Calculated properties

LaNi2P2 in I4/mmm
functional: MS0
cell volume per atom: 15.2 Å3/atom
experimental value: volume 15.47 Å³/atom (diffraction)

1T-HfSe2 in P-3m1, -1.6% uniaxial strain along [1-100]
functional: PET-MAD-S 1.6+D3(BJ) (machine-learned potential)
cell volume per atom: 24.8 Å3/atom

LaAg2Pt3 in Cmmm
functional: GGA-PBEsol
cell volume per atom: 19.0 Å3/atom

macedonite (PbTiO3), under uniaxial strain of +2% in the [100] direction
functional: GGA-PBEsol
cell volume per atom: 12.6 Å3/atom
experimental value: unstrained PbTiO3 (P4mm): volume 12.63 Å³/atom (diffraction)

PSF3 in Pmn2_1
functional: optPBE-vdW
cell volume per atom: 18.7 Å3/atom

Hf2InN in R3m
functional: MACE-MPA-0 (machine-learned potential)
cell volume per atom: 16.8 Å3/atom

TaAl in Cmcm
functional: r²SCAN
cell volume per atom: 16.5 Å3/atom

B2NP in P-4m2, +2.4% biaxial strain parallel to (001)
functional: PET-OMat-S (machine-learned potential)
cell volume per atom: 9.1 Å3/atom

VRh in P2/m, -1% biaxial strain parallel to (001)
functional: r²SCAN+SOC
cell volume per atom: 13.2 Å3/atom
experimental value: unstrained VRh (P4/mmm): volume 13.58 Å³/atom (diffraction)

La5Ga in Cmmm
functional: PET-OMat-S (machine-learned potential)
cell volume per atom: 32.5 Å3/atom

Cd4HgSe5 in R3m, under 4 GPa pressure
functional: PBEsol0+SOC
cell volume per atom: 26.2 Å3/atom

Cd3ZnTe4 in Amm2, -3% uniaxial strain along [100]
functional: PBE0-1/3
cell volume per atom: 33.0 Å3/atom

L12 Pt3Ag in Pm-3m, +2.4% biaxial strain in the (001) plane
functional: vdW-DF3-opt2
cell volume per atom: 15.8 Å3/atom
experimental value: unstrained Pt3Ag (Pm-3m): volume 14.83 Å³/atom (diffraction)

YAlH6 in R-3m
functional: GAM
cell volume per atom: 9.0 Å3/atom

Zn2Si2PAs3 in C2, +1% biaxial strain parallel to (001)
functional: PET-OMat-S (machine-learned potential)
cell volume per atom: 21.8 Å3/atom

Ba3Pd3Zn3AlSi2 in Cm
functional: r²SCAN
cell volume per atom: 23.9 Å3/atom